Computed values

## Li2AlGaI8 (C2), +0.75% uniaxial strain along [001]
SevenNet-l3i5 (machine-learned potential) results
V/N: 45 Å^3/atom

## Ta2V2W3 (R-3m)
DFT (r2SCAN) results
e-ph resistivity at 300 K (I ∥ ab): 12.04 uOhm cm
c-axis ρe-ph at 300 K: 12.79 uOhm cm
λ: 0.563
electronic mean free path at T = 300 K: 5.814 nm

## BeZn2S3 (P3m1)
SevenNet-l3i5 (machine-learned potential) results
V/N: 18 Å^3/atom

## ZnSnPAs (R3m)
hybrid DFT (HSE06) results
electron effective mass: 0.07 m_e

## Ba4ZnCd3Sn4 (Imm2)
HISS results
DOS within ~0.4 eV of EF: 0.200 states/eV per atom

## tungsten diselenide (R3m), fixed WS2 cell
rVV10 results
calculated direct band gap: 1.591 eV
observed: unstrained WSe2 (2H, P63/mmc): smallest direct gap = 1.78 eV (single crystal, 117 K, A exciton series limit, n = 2 to 5, thickness above 200 nm, exciton absorption series)

## CsScO2 (P63/mmc)
DFT (r2SCAN) results
bulk modulus B0: 102 GPa

## Li2TeI6 (P-31m)
HSE06+D3 results
calculated band-gap energy: 2.5 eV

## Ir2Al3 (P-3m1)
MACE-MPA-0 (machine-learned potential) results
E_f: -0.8 eV atom⁻¹

## CaCu2Au3 (P6/mmm)
hybrid DFT (HSE06) results
DOS within ~0.2 eV of EF: 0.353 states/eV per atom

## NaLiMgTe2 (P3m1)
DFT (r2SCAN) results
E_f: -1.2 eV atom⁻¹

## potassium aurate (C2/m)
SevenNet-l3i5+D3(BJ) (machine-learned potential) results
lowest optical phonon frequency at Γ (imaginary shown as negative): 81.39 1/cm

## AlB2-type calcium disilicide
PET-OMat-S (machine-learned potential) results
V/N: 21 Å^3/atom
observed: CaSi2 (P-3m1): volume = 22.25 Å³/atom (diffraction)

## TaVPd2 (P4mm)
PET-MAD-S 1.6 (machine-learned potential) results
c44: 93.73 GPa
Poisson's ratio (Voigt–Reuss–Hill average): 0.368

## LaTi2CoIr (Cmcm)
r²SCAN+rVV10 results
E_f: -0.5 eV atom⁻¹

## Ge2Sn2S3Se (R3m)
PET-OMAD-S (machine-learned potential) results
lowest optical phonon frequency at Γ (imaginary shown as negative): 44.52 1/cm

## TaNb2Ga (P4/mmm)
hybrid DFT (HSE06) results
Debye characteristic temperature from elastic data: 365.8 K

## BaRhSnGe2 (I4mm)
DFT (r2SCAN) results
bulk resistivity at room temperature: 25 uOhm cm

## HgCd3STe3 (R3m)
DFT (r2SCAN) results
remark: without LO-TO splitting
top zone-centre optical mode: 262 1/cm

## Ge2SiC (Pmm2), +3% biaxial strain parallel to (001)
optPBE-vdW results
remark: doubtful: the k-mesh, or the interpolation on it, may be too coarse
strain energy: 15.94 meV per atom
direction-averaged in-plane stress σip (positive for tension): 4.992 GPa

## half-Heusler TaRuSb
PBEsol+DMFT results
largest screened d-shell local moment in the paramagnetic phase: 0.066 Bohr magnetons
instantaneous d-shell moment (maximum over sites): 1.439 Bohr magnetons

## Ag2ICl (P4/mmm)
WC results
remark: doubtful: it includes the strain energy of another functional's geometry
ΔE_mix vs. Fm-3m AgCl and Fm-3m AgI: 21.10 meV per atom

## CaZr2Ir2 (I4/mmm), -1.5% biaxial strain parallel to (001)
DFT (r2SCAN) results
V/N: 22 Å^3/atom

## TaNb3VN5 (P3m1)
PET-OMat-S (machine-learned potential) results
bulk modulus B0: 319 GPa